* Co2NiZn7O10 (P3m1): PBE+U net spin moment 0.1 μB per atom
* Mn$_{4}$Ni$_{3}$Pd (No. 229), at 8 GPa: PBE net spin moment 0.0 μB per atom
* Ce3Ga (Pm-3m), on the lattice of Ce3Al: PBE net spin moment 0.3 μB per atom
* NiFe (No. 166), -1.6% biaxial strain in the (0001) plane: PBE net spin moment 1.6 μB per atom; vs experiment: unstrained Fe0.5Ni0.5 (alloy, Fm-3m): saturation moment per atom = 1.69 μB (experimental value quoted from Swartzendruber et al.)
* CuNi3 (Pm-3m), at 4 GPa: LDA (VWN) (remark: doubtful) net spin moment 0.3 μB per atom
* CuSnF$_{6}$ (No. 148): revPBE net spin moment 0.1 μB per atom
* monoclinic Cr$_{3}$Se$_{4}$ (No. 12), +0.8% uniaxial strain along [010]: LDA net spin moment 1.4 μB per atom
* FeCo$_{2}$Ni (No. 139): PBE net spin moment 1.6 μB per atom
* TiVO$_{4}$ (No. 119), started as Pmn21: HSE06 net spin moment 0.2 μB per atom
* WCrO6 (P4/mmm), on the lattice of WMoO6: PBE net spin moment 0.0 μB per atom
* CoCuNi (P3m1): PW91 net spin moment 0.7 μB per atom
* Mn$_{2}$IrC$_{2}$ (No. 63): PBE net spin moment 0.0 μB per atom
* Ba2TaRuO6 (P4/mmm): optB88-vdW net spin moment 0.1 μB per atom
* Fe$_{2}$PBr (No. 99), spins alternating (110) planes: LDA net spin moment 0.0 μB per atom
* Co$_{2}$GaO$_{4}$ (No. 141): PBE+U net spin moment 0.0 μB per atom
* LiLa2FeO6 (R-3), -2.4% biaxial strain in the (0001) plane: PBEsol net spin moment 0.3 μB per atom
* Cd$_{3}$Fe$_{3}$VO$_{8}$ (No. 12): r²SCAN net spin moment 0.2 μB per atom
* VPt$_{2}$S$_{6}$ (No. 12): PBE+D3(BJ) net spin moment 0.1 μB per atom
* MoCoSi (No. 216), -3% biaxial strain in the (001) plane: PBE net spin moment 0.0 μB per atom
* CuMnO$_{2}$ (No. 123): PBE net spin moment 0.0 μB per atom
* MgNiCl$_{4}$, two-dimensional (2D) nanosheet: PBEsol net spin moment 0.3 μB per atom
* Ba$_{2}$MnTl$_{2}$O$_{6}$ (No. 139): PBE+U net spin moment 0.0 μB per atom
* TiV$_{2}$NbO$_{8}$ (No. 6), +1.5% uniaxial strain along [001]: LDA net spin moment 0.2 μB per atom
* Sr$_{2}$RuTaO$_{6}$ (No. 123): PBE net spin moment 0.1 μB per atom